DFT results

Heusler Rh₂CuSn (Fm3̄m, no. 225); vdW-DF3-opt2; formation enthalpy -0.33 eV per atom
BN (F-43m); HSE06+D3; formation enthalpy -1.38 eV per atom [measured: formation enthalpy -266.1 kJ/mol, or -1.379 eV/atom (cubic (c-BN), 298 K)]
NdFeO₃ (Pnma, no. 62); rev-vdW-DF2; formation enthalpy -2.54 eV per atom [measured: formation enthalpy -1360 kJ/mol (compiled experimental thermochemistry)]
Ba4Au3Ge20 (Pm-3n); B3LYP; formation enthalpy -0.30 eV per atom
marcasite-type RuSb₂; DFT-LDA; formation enthalpy -0.26 eV per atom [measured: formation enthalpy -50.4 kJ/mol (give or take 0.016, by direct synthesis calorimetry)]
Y-123 (Ba₂YCu₃O₇); PBE+D3; formation enthalpy -1.87 eV per atom [measured: formation enthalpy -2660 kJ/mol (solution calorimetry)]
SrFe₁₂O₁₉ (P6₃/mmc, no. 194); BLYP; formation enthalpy -1.49 eV per atom
AuSe (C2/m, no. 12); hybrid DFT (HSE06); formation enthalpy -0.13 eV per atom [measured: formation enthalpy -8.361 kJ/mol (powder, 298.15 K, EMF of solid-state galvanic cells)]